DFT-PBEsol gives AgGaSe2 (P4_2/m) a calculated minimum direct band gap of 2.401 eV. Experiment gives AgGaSe2 (I-42d) a band gap of 1.8 eV (powder, optical band gap).

DFT (r2SCAN) gives LaTiNO2 (I2_12_12_1) (+2% (001) biaxial strain) a calculated minimum direct band gap of 1.675 eV.

hybrid DFT (HSE06) gives AgLiWO4 (I-4) a calculated minimum direct band gap of 5.003 eV.

HSE03 predicts that InAl2GaSb3As (Pm) (+2% (001) biaxial strain) (remark: doubtful: the gap is so narrow that the bands may be crossed or inverted) has a calculated minimum direct band gap of 0.132 eV.

hybrid DFT (HSE06) predicts that ZrMoWO8 (Cm) has a calculated minimum direct band gap of 4.284 eV.

hybrid DFT (HSE06) gives Nb9AsO25 (P4/n) (-1.5% strain applied along the [110] axis) a calculated minimum direct band gap of 3.903 eV, a harmonic average of the effective mass of holes over crystal directions of 3.742 m_0, a strain energy Es of 2.169 meV/atom and a σ (uniaxial, tension positive) of -3.451 GPa.

hybrid DFT (HSE06) predicts that a sheet of Mo2S2SeTe (+2.4% biaxial strain in its plane) has a calculated minimum direct band gap of 1.658 eV, a strain energy Es of 15.91 meV/atom and an average in-plane stress (tensile positive) of 3.393 N/m.

DFT (r2SCAN) gives In2Sc3N5 (R3m) a calculated minimum direct band gap of 1.383 eV.

B3PW91 gives MgAl2GeO6 (P-3m1) (fixed MgAl2SnO6 cell) a calculated minimum direct band gap of 0.779 eV.

rVV10 predicts that C18H4Cl4Sb4S4 (P-1) (remark: doubtful: the cells may differ in a second way, such as a distortion that only some of them made, so their differences needn't come from the stated change) has a calculated minimum direct band gap of 0.820 eV.

hybrid DFT (HSE06) gives K2NaGeOF5 (I4mm) (+0.75% biaxial strain in the (110) plane) a calculated minimum direct band gap of 5.325 eV, a harmonic average of the effective mass of holes over crystal directions of 2.886 m_0, a strain energy Es of 0.140 meV/atom and a mean biaxial stress (tension positive) of 0.574 GPa.

TASK gives Ba5Sb2OS (P4/mmm) a calculated minimum direct band gap of 1.748 eV.

DFT (r2SCAN) predicts that Li4CuBr5 (R3m) (+1% strain applied along the [11-20] axis) has a calculated minimum direct band gap of 2.036 eV.

HSE06+D3 predicts that C16H11N3 (P-1) (at 2 GPa) has a calculated minimum direct band gap of 2.418 eV.

hybrid DFT (HSE06) predicts that LiMgSeH (R-3m) has a calculated minimum direct band gap of 4.548 eV and a harmonic average of the effective mass of holes over crystal directions of 0.722 m_0.

hybrid DFT (HSE06) gives SrCaNI (P-6m2) a calculated minimum direct band gap of 3.196 eV, a G_Hill of 29.59 GPa, a Young's modulus (Voigt–Reuss–Hill average) of 73.97 GPa, a total energy with respect to the R-3m structure of -1.32 meV/atom, a Poisson's ratio (Hill) of 0.250 and a polycrystalline longitudinal elastic wave velocity vl of 4.447 km/s.